| Formula | Space group | Case | Method | Remark | Result | experiment |
|---|---|---|---|---|---|---|
| FePd | P63/mmc | - | MACE-MPA-0 (machine-learned potential) | - | wavenumber of the lowest-lying optical phonon at the Brillouin zone centre (negative if imaginary) 63.84 cm-1 | - |
| AlZrCN | P4/mmm | -0.75% biaxial strain in the (001) plane | PET-OMAD-S (machine-learned potential) | - | wavenumber of the lowest-lying optical phonon at the Brillouin zone centre (negative if imaginary) 77.60 cm-1 | - |
| Pb2ZrTiO6 | Imm2 | +4.5% shear strain between [010] and [001] | PBE | - | calculated band gap 2.51 eV | - |
| NbMo2ReS8 | P3m1 | - | PBE+D3(BJ) | - | atomic volume 17.5 Å³ per atom | - |
| ScInO3 | R3c | +1.5% biaxial strain in the (10-10) plane, other dimensions held | PBE | - | calculated minimum direct band gap 2.701 eV | - |
| Sr2TiSnO6 | Pmm2 | at 2.5 GPa | PBEsol | doubtful | direction-averaged hole mass mh (harmonic mean) 1.091 m₀ | - |
| Y3Sc2In3N8 | Pm | -1.5% uniaxial strain along [010] | PBE | - | a-axis lattice constant 6.403 Å; b-axis length 3.631 Å; unit-cell edge length c 11.29 Å; mass density 5.147 g/cm^3; average nearest-neighbor distance 2.171 Å; d_min(Sc–first shell) 2.090 Å | - |
| BaLa3Sb3S | P-6m2 | - | PBE | doubtful | electron effective mass 4.29 m₀ | - |
| Mg3CdO4 | Pm-3m | -0.5% biaxial strain in the (111) plane | AM05 | - | atomic volume 10.6 Å³ per atom | - |
| Ga4Sb3P | P-43m | - | PBE | - | atomic volume 27.5 Å³ per atom | - |
| CsKH6GeO6 | R3 | - | r2SCAN | - | calculated band gap 4.59 eV | - |
| HgZnTe2 | P3m1 | - | SCAN | - | atomic volume 31.0 Å³ per atom | - |
| Ba2SrSn3O9 | P4/mmm | +3% biaxial strain in the (001) plane | PET-MAD-S 1.6+D3(BJ) (machine-learned potential) | - | ΔE vs. the undeformed cell 24.44 meV per atom; average in-plane normal stress (+ tensile, − compressive) 8.881 GPa | - |
| LuSc3O6 | R3 | - | MACE-MPA-0 (machine-learned potential) | - | C44 84.83 GPa | - |
| HfSnSeS3 | - | 2D slab, -0.8% uniaxial strain in its plane, at right angles to a shortest lattice vector | revPBE | doubtful: the gap is so narrow that the bands may be inverted | electron effective mass 0.33 m₀ | - |
| Fe13Sn3 | Pm-3m | - | TPSS | - | net spin moment 1.83 μ_B/atom | - |
| HfWCTi | R3m | - | PBEsol | - | DOS near EF (about ±0.2 eV) 1.212 states/eV per atom; ⟨vF⟩ 2.026 10⁵ m/s; electron spin polarization in an energy window around EF -7.13 %; largest atomic spin magnetic moment 0.238 μ_B | - |
| 2H-ScCuO2 | - | +2.4% biaxial strain in the (10-10) plane, other dimensions held | rigid-ion Morse (force field) | - | ΔE vs. the undeformed cell 18.68 meV per atom; average in-plane normal stress (+ tensile, − compressive) 9.057 GPa | - |
| MnCuTe2 | P-3m1 | - | PBE | - | DOS near EF (about ±0.2 eV) 0.460 states/eV per atom; ⟨vF⟩ 4.921 10⁵ m/s; electron spin polarization in an energy window around EF 29.29 %; largest atomic spin magnetic moment 3.844 μ_B | - |
| GeSiO4 | Cmmm | on the lattice of SnSiO4 | PBE+U | - | direction-averaged hole mass mh (harmonic mean) 1.493 m₀ | - |
| In2AlN3 | Cmc21 | -0.8% biaxial strain in the (100) plane | PW91 | - | direction-averaged hole mass mh (harmonic mean) 0.361 m₀; ΔE vs. the undeformed cell 1.656 meV per atom; average in-plane normal stress (+ tensile, − compressive) -2.141 GPa | - |
| Pd3Ni3GeSi2 | P-6 | +1% biaxial strain in the (0001) plane | PBE | - | a-axis lattice constant 6.284 Å; unit-cell edge length c 3.474 Å; mass density 8.725 g/cm^3; average nearest-neighbor distance 2.407 Å; d_min(Si–first shell) 2.347 Å; maximum distance from Si to its first-shell neighbors 2.522 Å | - |
| ZrTa2C3 | C2/m | - | PBEsol | - | calculated band gap 0.00 eV | - |
| MnPdPtNi9 | P4mm | - | PBE | doubtful: it includes the strain energy of another functional's geometry | E_form -0.02 eV per atom | - |
| Ge | Ia-3 | - | PBEsol | - | atomic volume 21.9 Å³ per atom | Ge (Fd-3m): volume = 22.63 Å³/atom (298 K, diffraction) |
| BaSi | Cmcm | - | PBEsol | doubtful | ⟨vF⟩ 3.067 10⁵ m/s | - |
| cubic perovskite LaAlO3 | - | -1.5% uniaxial strain along [110] | CHGNet 0.3.0+D3(BJ) (machine-learned potential) | - | ΔE vs. the undeformed cell 2.111 meV per atom; tension-positive uniaxial stress -4.140 GPa | - |
| Na2Cu2SeTe | P4mm | - | PBEsol | - | calculated band gap 0.38 eV | - |
| CaCd3Zn2S6 | P3m1 | - | r2SCAN | - | calculated band gap 1.87 eV | - |
| RuCoNi2Si8 | Cmmm | +1.5% biaxial strain in the (001) plane | r2SCAN | - | DOS near EF (about ±0.4 eV) 0.243 states/eV per atom; ΔE vs. the undeformed cell 5.394 meV per atom; average in-plane normal stress (+ tensile, − compressive) 4.303 GPa | - |
| CsNaCl2 | R-3m | +1.5% biaxial strain in the (0001) plane | PET-OMAD-S (machine-learned potential) | - | ΔE vs. the undeformed cell 0.980 meV per atom; average in-plane normal stress (+ tensile, − compressive) 0.345 GPa | - |
| RuWO5 | Amm2 | -1.5% biaxial strain in the (100) plane | LDA | doubtful: it includes the strain energy of another functional's geometry | ΔE vs. the undeformed cell 3.705 meV per atom | - |